DFT results

## ScSiTe<sub>3</sub> [R-3]
HSE results
theoretical least direct gap: 1.76 eV

## LiPbF<sub>3</sub> [Cmcm]
HSE results
theoretical least direct gap: 5.51 eV

## BiAuSCl<sub>2</sub> [Cmcm]
HSE results
theoretical least direct gap: 2.16 eV

## KBaBiF<sub>6</sub> [P3]
HSE results
theoretical least direct gap: 7.01 eV
density: 5.42 g/cm³
energy above competing phases: 3 meV/atom

## Hg<sub>2</sub>OF<sub>2</sub> [Cmcm]
HSE results
theoretical least direct gap: 1.43 eV

## Ba(OH)2·H2O [Pm]
HSE results
theoretical least direct gap: 6.81 eV

## LuHfSbO<sub>6</sub> [P-31c]
r2SCANh results
theoretical least direct gap: 5.22 eV
theoretical band gap with spin-orbit coupling: 5.21 eV
density: 8.25 g/cm³
energy above competing phases: 82 meV/atom

## Y3GaO6 [Cmc21]
HSE results
theoretical least direct gap: 5.61 eV
density: 5.44 g/cm³
energy above competing phases: 6 meV/atom
experiment: band gap 5.49 eV (powder, UV-visible absorption)

## Cs<sub>3</sub>BiF<sub>6</sub> [P2<sub>1</sub>/c]
r²SCAN results
theoretical least direct gap: 5.49 eV

## AgF2 [Immm]
r2SCAN+rVV10 results
theoretical least direct gap: 1.09 eV
experiment: AgF2 (alpha-AgF2, Pbca): band gap 2.2 eV (ceramic, spectroscopic ellipsometry)

## BiB3O6 [C2]
HSE results
theoretical least direct gap: 5.84 eV

## NaInS2 [R-3m]
HSE results
theoretical least direct gap: 3.02 eV

## CsGaTeS [Immm]
HSE results
theoretical least direct gap: 2.44 eV

## Rb<sub>2</sub>LiVO<sub>4</sub> [Cmc2<sub>1</sub>]
HSE results
theoretical least direct gap: 5.69 eV

## Na2ThF6 [P321]
HSE results
theoretical least direct gap: 9.16 eV

## TlAl<sub>2</sub>F<sub>7</sub> [Cmcm]
r2SCAN+rVV10 results
theoretical least direct gap: 4.66 eV

## ordered Mg<sub>0.5</sub>Cd<sub>0.5</sub>S [I-42d]
HSE results
theoretical least direct gap: 3.27 eV

## Rb2NiF4 [I4/mmm]
r2SCAN+rVV10 results
theoretical least direct gap: 3.34 eV

## KCo<sub>2</sub>F<sub>6</sub> [P312]
r2SCAN+U results
theoretical least direct gap: 0.95 eV

## (S<sub>6</sub>)<sub>2</sub>(SCl<sub>3</sub>)(AsCl<sub>6</sub>) [R3]
r2SCAN+D4 results
theoretical least direct gap: 0.25 eV

## Fe<sub>2</sub>ThO<sub>4</sub> [I4<sub>1</sub>/amd]
r2SCAN+U results
theoretical least direct gap: 2.56 eV

## KBa4Bi3O [I4/mcm]
HSE results
theoretical least direct gap: 1.43 eV

## LuIr<sub>3</sub>Te<sub>6</sub> [R-3]
HSE results
theoretical least direct gap: 0.79 eV

## Ba2MgH6 [P-3m1]
HSE results
theoretical least direct gap: 3.98 eV
density: 4.01 g/cm³
energy above competing phases: -21 meV/atom